formula & space group & functional & remark & result & expt. \\
\hline
AlSbO4 & P2_1/c & r2SCAN meta-GGA & - & K0 215 GPa & - \\
Ca2HfSnN4 & C2/m & r2SCAN+rVV10 & - & calculated band gap 1.80 eV & - \\
YTiRuO6 & P2/c & HSE06 hybrid DFT & without LO-TO splitting & top zone-centre optical mode 757 1/cm & - \\
CdRe2O8 & P-3m1 & HSE06 with spin-orbit coupling where it matters, at 300 K & - & hole density-of-states effective mass (HSE06) 13.61 m_e & - \\
brannerite-type CdV2O6 & - & r2SCANh & - & atomic volume 11.9 A^3/atom & volume = 12.01 Å³/atom (diffraction) \\
In6SnS8 & Fm-3m & r2SCAN+rVV10 & - & reflectance contrast between polarisations at 633 nm 0 points; a* − b* 54 & - \\
TlInTe2 & R3m & r2SCAN+rVV10 & - & atomic volume 37.1 A^3/atom & TlInTe2 (I4/mcm): volume = 32.28 Å³/atom (diffraction) \\
CuNb2HSe2S2 & Pmma & HSE06+D3 & - & formation energy per atom -0.91 eV atom⁻¹ & - \\